ScSn4Tc (I4/mcm)
functional: r²SCAN
spectral width of the hyperbolic region: 0.00 eV
C*: 4
L*: 80
red–green coordinate a*: -2
b* (yellowness/blueness): 3
minimum plasma energy over polarizations: 2.06 eV

PSe4Y (P-1)
functional: Boltzmann equation in r2SCAN+rVV10
fraction of the phonon thermal conductivity carried by interband tunneling at room temperature (r2SCAN BTE): 6.49 %
anisotropy factor κ_lat(max)/κ_lat(min) at room temperature from the BTE with the r2SCAN meta-GGA: 3.45
minimum over directions of the lattice thermal conductivity (LTC) at room temperature using r²SCAN with a dispersion correction: 0.67 W/(m·K)
mode-averaged phonon linewidth normalized by frequency at room temperature in r2SCAN with van der Waals corrections: 1.9 %
BTE-calculated mean phonon thermal conductivity κph at room temperature using the r²SCAN functional: 1.58 W/(m·K)

AgCuGeHgTe4 (I-4)
functional: Boltzmann equation in r2SCAN+rVV10
remark: without scattering by electrons
anisotropy factor κ_lat(max)/κ_lat(min) at room temperature from the BTE with the r2SCAN meta-GGA: 1.01
r2SCAN BTE phonon thermal conductivity κph in the direction of poorest heat conduction at room temperature: 1.28 W/(m·K)
BTE-calculated mean phonon thermal conductivity κph at room temperature using the r²SCAN functional: 1.29 W/(m·K)

Sc4GeTe3 (P2/c)
functional: r²SCAN
intermediate-to-maximum principal plasma frequency ratio: 0.77
flat-surface solar absorptance: 62 %
daylight transmittance at a film thickness of 10 nm: 39 %
plasmonic quality factor −ε1/ε2 at 633 nm: 0.00
633 nm reflectivity: 37 %
difference in %R between polarizations (λ = 633 nm): 3 points

Nb2Te (C2/m)
functional: r²SCAN
mean imaginary relative permittivity ε″ due to interband transitions in the 800–2500 nm range: 44.3
⟨σ_abs⟩/V over the 700–1350 nm band for a small sphere in H₂O: 4.5 μm² per μm³
⟨σ_abs⟩/V over the 400–700 nm band for a small sphere in H₂O: 12.6 μm² per μm³

BeSe4Zn3 (P-43m)
functional: Boltzmann equation in r2SCAN
fraction of the phonon thermal conductivity carried by interband tunneling at room temperature (r2SCAN BTE): 0.95 %
anisotropy factor κ_lat(max)/κ_lat(min) at room temperature from the BTE with the r2SCAN meta-GGA: 1.00
r2SCAN BTE phonon thermal conductivity κph in the direction of poorest heat conduction at room temperature: 15.97 W/(m·K)
average phonon broadening relative to mode frequency at room temperature from the BTE with the r2SCAN functional: 0.67 %
Tr(κL)/3 (r2SCAN, T = 300 K): 16.0 W/(m·K)

Ga3AlN4 (Pm)
functional: the Wannier-Mott model (on r2SCAN's masses and permittivity)
remark: by the Wannier-Mott model
calculated Eb of the optical-gap exciton: 0.08 eV

Mg2Cd2TeSe3 (C2)
functional: r2SCAN+rVV10
net magnetization: 0.0 μ_B/atom

BCaO4Sc (Pnma)
functional: r2SCAN, quasi-harmonic to first order
αV/3 at room temperature (r2SCAN): 9.8 10⁻⁶/K
mean linear CTE (300–1000 K, r2SCAN): 11.3 10⁻⁶/K
r2SCAN Grüneisen parameter γ at room temperature: 1.398
r2SCAN thermal pressure coefficient at room temperature: 3.42 MPa/K

Al2CrTi3 (P-3m1)
functional: r²SCAN
mean atomic volume: 16 Å3/atom

CsSe4Tb (P4/nbm)
functional: r²SCAN
E_form: -1.4 eV/atom

Ga2ScZr2(111) surface (P4/mbm)
functional: r²SCAN
specific surface energy: 1.8 J m⁻²

NbAs (niobium arsenide) (I4_1md)
functional: r2SCAN+rVV10
modulus of rigidity: 99 GPa
Young's modulus of elasticity: 250 GPa

C4Er4U (I4/m)
functional: r²SCAN
modulus of rigidity: 73 GPa
Young's modulus of elasticity: 180 GPa

LaO12Y7 (C2/c)
functional: AMSET (on r2SCAN's bands)
electron drift mobility in the photodiode: 56.2 cm²/(V s)
hole mobility in the photodiode: 3.9 cm²/(V s)

Al2GaP3 (Cc)
functional: r2SCAN+rVV10
modulus of rigidity: 53 GPa
Young's modulus of elasticity: 133 GPa

C4Nb3Ti (Cmmm)
functional: PBEsol
line resistivity at 8 nm linewidth and 300 K (square cross-section): 22.7 micro-ohm cm

Ba2CuSn3 (Fmmm), (012) surface
functional: r2SCAN+rVV10
vacuum work function: 3.4 eV

Ga7Ge2 (P-31m)
functional: r²SCAN
net magnetization: 0.0 μ_B/atom

As7Ge4InRb2(100) surface (Cm)
functional: r²SCAN
specific surface energy: 0.2 J m⁻²

pseudobrookite ferric titanate, gap: G0W0, wavelength: 365, period: 100, width: 30, height: 150
functional: r2SCAN+U with the gap of VASP's G0W0@r2SCAN, with independent particles
film refractive index at 365 nm: 3.02
extinction coefficient k of the film at 365 nm: 0.53

AlRh4Sc3 (R-3m)
functional: r²SCAN
bulk modulus B: 163 GPa

La3CoGa10 (Immm), spin-orbit: if heavy
functional: anisotropic Eliashberg theory in r2SCAN
Tc (anisotropic Eliashberg, r2SCAN, any SOC correction included): 0.1 K

Fe2LaO7Sr2 (Cmme)
functional: r²SCAN
modulus of rigidity: 76 GPa
Young's modulus of elasticity: 194 GPa

BaY2O2 (I4/mmm)
functional: r2SCAN+rVV10, from the optical spectrum
ωp,intra: 1.85 eV

TmVO4 (I41/a)
functional: r²SCAN
frequency of the highest optical mode at q = 0 neglecting LO–TO splitting: 848 cm⁻¹
position of the strongest Raman peak between 700 and 1400 cm⁻¹: 848 cm⁻¹
dS/dΩ of the strongest Raman line within 700–1400 cm⁻¹: 742.3 10⁻⁹ per cm and steradian
area of the dominant Raman band in the 700–1400 cm⁻¹ window normalised to the whole-spectrum area: 41 %
total Raman efficiency S_tot in the 700–1400 cm⁻¹ window without LO lines: 852.1 10⁻⁹ per cm and steradian
experiment: TmVO4 (I41/amd): highest zone-centre phonon 898 cm⁻¹ (77 K, Raman scattering)

Fe2Zn3 (I4/mmm)
functional: r2SCAN+rVV10
max. atomic moment: 2.75 μB
μ0M: 0.94 T
abs((N_↑ − N_↓)/(N_↑ + N_↓)) at EF: 26 %
magnetic energy difference ΔE = E_other − EFM (lowest-energy other order): 8 meV per magnetic atom

NaO15Rb4Ta5(001) surface (Pm)
functional: r²SCAN
remark: may be polar
specific surface energy: 0.9 J m⁻²

cubic Laves phase CaPd2
functional: PBEsol
resistivity ρ at 300 K: 18 micro-ohm cm

MgCdSe2 (P-4m2)
functional: r²SCAN
mean atomic volume: 28 Å3/atom

Al2BiS4 (P4/nnc)
functional: r2SCANh
calculated Eg (direct): 3.60 eV
ρ: 3.76 g/cm³
ΔE vs. competing phases: -43 meV/atom

Ag2AlBSe4 (I-4)
functional: strained cells' levels (r2SCAN, without spin-orbit coupling)
electron deformation potential: 6.2 eV